DFT results

cubic Laves phase Al$_{2}$Lu in Fd$\bar{3}$m, same cell size and shape as ScAl$_{2}$ | WC | density of states within about 0.2 eV of the Fermi level 0.616 states/eV per atom
AgMo in P$\bar{6}$m2, same cell size and shape as CoAg | TPSS | density of states within about 0.2 eV of the Fermi level 0.654 states/eV per atom | mean Fermi velocity 6.330 10⁵ m/s
Ge2SiC in Cm, +1.5% uniaxial strain along [001] | r2SCAN meta-GGA | density of states within about 0.2 eV of the Fermi level 0.050 states/eV per atom | energy relative to the unstrained cell 2.618 meV/atom | uniaxial stress, positive in tension 3.354 GPa
MoGeSi in I4mm, +2.4% biaxial strain in the (001) plane | RPBE (remark: doubtful: the average over energy may be far from the value at the Fermi level itself, and can even change the other way) | density of states within about 0.2 eV of the Fermi level 0.132 states/eV per atom
niobium(III) nitride in Fm$\bar{3}$m | BLYP | density of states within about 0.2 eV of the Fermi level 0.551 states/eV per atom | shear modulus (Hill average) 105.3 GPa | Young's modulus (Hill average) 280.3 GPa | elastic constant C11 538.9 GPa | elastic constant C12 144.1 GPa | elastic constant C44 67.28 GPa; vs observed: shear modulus = 165 GPa (Voigt average of elastic constants measured by neutron scattering), Young's modulus = 400 GPa (sound velocity), C11 = 608 GPa (295 K, neutron scattering), C12 = 134 GPa (295 K, neutron scattering), C44 = 117 GPa (295 K, neutron scattering)
S$_{2}$Se$_{2}$TaW in P$\bar{6}$m2, biaxial ε$_{∥}$ = +1.5%, (0001) plane | optB88-vdW | density of states within about 0.2 eV of the Fermi level 0.472 states/eV per atom | energy relative to the unstrained cell 6.643 meV/atom | mean in-plane stress, positive in tension 3.356 GPa
CNTi$_{2}$ in R$\bar{3}$m, biaxial ε$_{∥}$ = +1%, (0001) plane | TPSS | density of states within about 0.2 eV of the Fermi level 0.331 states/eV per atom | mean Fermi velocity 5.936 10⁵ m/s
WHfS2Se2 in P3m1 | vdW-DF-cx | density of states within about 0.2 eV of the Fermi level 0.174 states/eV per atom